[PBEsol] Ge (germanium) (R-3m): atomic volume = 19.0 Å³ per atom [expt.: Ge (Fd-3m): volume = 22.63 Å³/atom (298 K, diffraction)]